First-principles data

With r2SCAN+rVV10, we obtain for SrHfO3 (strontium hafnate) in Pnma a calculated Eg of 4.78 eV. In experiments on SrHfO3 (Pnma), the band gap is 6.1 eV (film, spectroscopic ellipsometry).

With r2SCAN meta-GGA, we obtain for BaLiN in Pnma a calculated Eg of 0.91 eV.

Calculations on Ni3Se8 in R-3 with r2SCAN+rVV10 yield a calculated Eg of 0.00 eV.

With r2SCAN meta-GGA, we obtain for Co4GeMn3 in R-3m a calculated Eg of 0.00 eV.

Calculations on Ca2O4Zr in Pbam with DD-r2SCANH with spin-orbit coupling yield a calculated Eg of 6.66 eV.

With HSE06 hybrid DFT, we obtain for Cs2GaLiP2 in Ibam a calculated Eg of 2.05 eV.

Calculations on S4Sc6Si in Cmcm with HSE06 hybrid DFT yield a calculated Eg of 0.00 eV.

With r2SCAN meta-GGA, we obtain for Ba6F26Mg7 in Immm a calculated Eg of 8.07 eV.